Calculated properties

Calculations on the (110) surface plane of α-cesium chloride (t_film = 14.4 Å) with SevenNet-0 (machine-learned potential) yield a surface energy γ of 0.13 J m-2.
With DFT (LDA), we obtain for the (100) surface plane of Cu2Sb-type manganese aluminum germanide (#129) (t_film = 3.8 Å) a work function Φ of 4.51 eV.
Calculations on the (111) surface plane of fluorite cadmium fluoride (#225) (t_film = 15.8 Å) with DFT-r2SCAN yield an electron affinity χ of 4.69 eV. Experiment gives CdF2 (fluorite, Fm-3m) an electron affinity of 4 eV (single crystal, photoemission yield).
Calculations on a neutral sulfur vacancy (VS) (next to 3 Sn) in SnGeSSe (#6) (32 atoms per supercell) with rev-vdW-DF2 yield a mean radial displacement of the defect's first coordination shell (positive outward) of -0.301 Å and a greatest distance moved by any host atom of 0.439 Å.
With DFT-PBEsol, we obtain for a neutral aluminum-on-gallium antisite defect (AlGa) in ordered Ga0.5Al0.5N (#156) (36-atom supercell at +0.5% (0001) epitaxial strain) a mean radial displacement of the defect's first coordination shell (positive outward) of -0.045 Å and a greatest distance moved by any host atom of 0.051 Å.
With DFT-PBEsol, we obtain for a boron-for-silicon substitution (BSi) in GeSi2O6 (#5) (12.5% B-doped) a lattice parameter a of 8.623 Å, a b of 4.843 Å, a lattice parameter c of 5.437 Å, a ⟨dNN⟩ (dopant site, 4-fold coordination) of 1.468 Å and a change in average atomic volume of -3.196 %.
Calculations on YIn2AlO6 (#146) with DFT-PBEsol yield an average volume per atom of 12.0 Å^3/atom.
Calculations on InGa2AlO6 (#8) with WC (remark: doubtful: it includes the strain energy of another functional's geometry) yield a formation enthalpy of -2.05 eV/atom.
Calculations on a nitrogen-for-sulfur substitution (NS) (site 1 of 7) in W2Mo2S7Te (#156) (substitution level 1/21) with r2SCAN+D3(BJ) yield a lattice parameter a of 3.202 Å, a lattice parameter c of 25.03 Å, a ⟨dNN⟩ (dopant site, 3-fold coordination) of 2.007 Å and a change in average atomic volume of -1.052 %.
Calculations on Hf3CN2 (Immm) with DFT-PBE yield a DOS within ~0.4 eV of EF of 0.254 states/eV per atom, a ħω_p (directional average) of 7.111 eV, a ρ0λ averaged over transport directions of 9.500 10⁻¹⁶ Ω m² and an E_mix (ref. HfN and HfC, both Fm-3m) of -59.77 meV/atom.
With r2SCAN+D3(BJ), we obtain for a 2D slab of BiSbSeTe2 (#160) (2 layers thick) (remark: doubtful) an ionization potential (IP) of 5.24 eV.
With DFT-PBEsol, we obtain for Ba2Sr2MoRuO8 (#38) a computed energy separation between the highest filled and lowest empty states of 0.165 eV.
With RPBE, we obtain for the (010) surface of TaNbAsP (Imm2) (6.8 Å film) a work function Φ of 4.54 eV.
With DFT-PBE, we obtain for the (100) surface plane of Sr2CoReO6 (#87) (t_film = 8.4 Å) (remark: not the ground state; doubtful) an ionization potential (IP) of 4.19 eV.
With DFT-HSE06, we obtain for a selenium-for-chlorine substitution (SeCl) in vacancy-ordered double perovskite cesium hafnium chloride (substitution level 1/24) a net spin magnetisation per cell of 1 Bohr magnetons and a maximum atom-resolved spin moment of 0.518 Bohr magnetons.
With DFT-PBE, we obtain for calcium fluoride (CaF2) (#225) an average volume per atom of 14.0 Å^3/atom. Experiment gives it a volume of 13.59 Å³/atom (298 K, diffraction).